First-principles data

In3AlSb4 in R3m by MS-PBEl (remark: doubtful: the gap is so narrow that the bands may be crossed or inverted) => calculated electronic band gap 0.1 eV
ZnMg₄O₅ in #139, under biaxial strain of +2.4% in the (001) plane, other dimensions fixed by PBEsol => calculated electronic band gap 2.5 eV
GaAlCaTe₄ in #40 by DSH => calculated electronic band gap 1.8 eV
Mo3Rh2Co in P-6m2, at 8 GPa by HSE06 => calculated electronic band gap 0.0 eV
Pt₂SiGe₃ in #156 by optB88-vdW => calculated electronic band gap 0.0 eV
Mg2CdZn3S6 in P3m1 by r²SCAN => calculated electronic band gap 1.2 eV
Ga₇P₄As₂Sb in #160 by Hartree-Fock+SOC => calculated electronic band gap 5.4 eV
Cu in Fm-3m, +3.6% shear strain between [001] and [110] by WC => calculated electronic band gap 0.0 eV; vs measured: unstrained Cu (Fm-3m): band gap 0 eV (a metal, no gap)
ZnRuY in #187 by PBEsol => calculated electronic band gap 0.0 eV
trigonal BaSi₂, (0001)-plane biaxial strain: +0.75% by HSE06 => calculated electronic band gap 0.0 eV; vs measured: unstrained BaSi2 (phase not stated): band gap 1.3 eV (approximate value)
Y₂TeSe in #160, +0.75% [112̄0] uniaxial strain by HSE06 => calculated electronic band gap 0.0 eV
SrGeF₆ in #225 by DD-r2SCANH+SOC => calculated electronic band gap 13.5 eV
PtSiP₂ in #115, using the NiSiP₂ cell parameters by PBEsol => calculated electronic band gap 0.0 eV
CdLiPS₄ in #82 by DD-RSH-CAM => calculated electronic band gap 4.8 eV
AlIn₃As₂P₂ in #25 by PBEsol => calculated electronic band gap 0.6 eV
t-Se by HSE06+D3(BJ) => calculated electronic band gap 1.6 eV; vs measured: band gap 1.85 eV (300 K)
Pt₂Nb₂Sr in #139 by vdW-DF3-opt2 => calculated electronic band gap 0.0 eV
SnSi₃ in #156, 2 GPa by r2SCANh => calculated electronic band gap 0.5 eV
Mg₂SSe in #166, 10 GPa by RS-DDH => calculated electronic band gap 3.3 eV
scheelite VScO₄ by HSE06 => calculated electronic band gap 4.1 eV; vs measured: VScO4 (I41/amd): optical gap 3.49 eV (77 K, lowest band of the luminescence excitation spectrum)
LiCuSc2Se4 in I-42m, +3.6% shear strain between [100] and [001] by r2SCAN0 => calculated electronic band gap 3.5 eV
rhombohedral Al4C3 in R-3m, -0.5% uniaxial strain along [1-100] by HSE06 => calculated electronic band gap 2.1 eV; vs measured: unstrained Al4C3 (R-3m): band gap 3.0 eV (approximate value)
AlScN₂ in #123, (001)-plane biaxial strain: +1.2% by DD-r2SCANH => calculated electronic band gap 1.9 eV
SiSn in #186, 1 GPa by PBE0@PBE => calculated electronic band gap 1.4 eV